DFT results

crystal & space group & theory & remark & theoretical E_gap [eV] & measured \\
\hline
SrLa₄Si₃O₁₃ & P6₃, hexagonal & HSE06 & - & 6.47 & - \\
KAgTcBr₆ & P3̄1c, trigonal & HSE06 & - & 2.21 & - \\
SrZn2O3 & Immm & HSE06 & - & 2.99 & - \\
CsCo₂PdCl₈ & R3̄, rhombohedral & HSE06 & - & 1.29 & - \\
NaCd4P3 & R-3m & HSE06 & - & 0.65 & NaCd4P3 (R-3m): band gap = 1.0 eV (nanostructure, diffuse reflectance) \\
Ra(AsF₆)₂ & P1, triclinic & HSE06 & - & 8.01 & - \\
La₆Ir₃Cu & P2₁/m, monoclinic & r2SCAN & - & 0.00 & - \\
Li₂SrThF₈ & I4̄, tetragonal & r2SCAN & - & 7.86 & - \\
NiFe(PO4)2 & R3 & HSE06 & - & 1.64 & - \\
TiNbO₄ & P1̄, triclinic & HSE06 & - & 1.94 & - \\
CaPdCl₆ & P3̄1c, trigonal & HSE06 & - & 2.78 & - \\
TlGdSiS4 & P21 & r2SCAN+rVV10 & - & 2.83 & - \\
MgTiWO₆ & P3̄1c, trigonal & HSE06 & - & 4.41 & - \\
LaPrI6 & Amm2 & HSE06 & 4f levels left out & 2.58 & - \\
KPbDyBr6 & P-31c & r2SCAN+rVV10 & 4f levels left out & 4.49 & - \\
Yb₂O₂(CN₂) & P3̄m1, trigonal & HSE06 & - & 4.01 & - \\